Simulation summary

* LiMgMnIn12Ga2As16 (Fmm2): r²SCAN+rVV10 B0 60 GPa
* ScZrBi2 (No. 166): r²SCAN+rVV10 B0 77 GPa
* AgGaTe2 (No. 33): r²SCAN+rVV10 B0 49 GPa; vs experiment: AgGaTe2 (I-42d): bulk modulus 41.21 GPa (powder)
* Zr3Ti6SbO20 (P2): r²SCAN B0 185 GPa
* Hf3SnN2 (No. 194): r²SCAN B0 189 GPa
* NiCu4Zn (No. 5): r²SCAN B0 165 GPa
* YScMg7Sn (No. 123): r²SCAN B0 43 GPa
* La2Y5Hf6N15 (No. 8): r²SCAN B0 188 GPa
* HfNiP (No. 62): r²SCAN B0 202 GPa
* HfNiPd (P4/nmm): r²SCAN B0 168 GPa
* FePd4 (No. 12): r²SCAN B0 175 GPa
* cubic ZnTe: r²SCAN+rVV10 B0 52 GPa; vs experiment: bulk modulus 52 GPa (zincblende, powder, high-pressure XRD)
* La3AlO (No. 221): r²SCAN B0 71 GPa
* LaYCo (No. 71): r²SCAN B0 31 GPa
* ThAgPO (No. 166): r²SCAN B0 117 GPa
* Pd2AuIn (No. 139): r²SCAN B0 154 GPa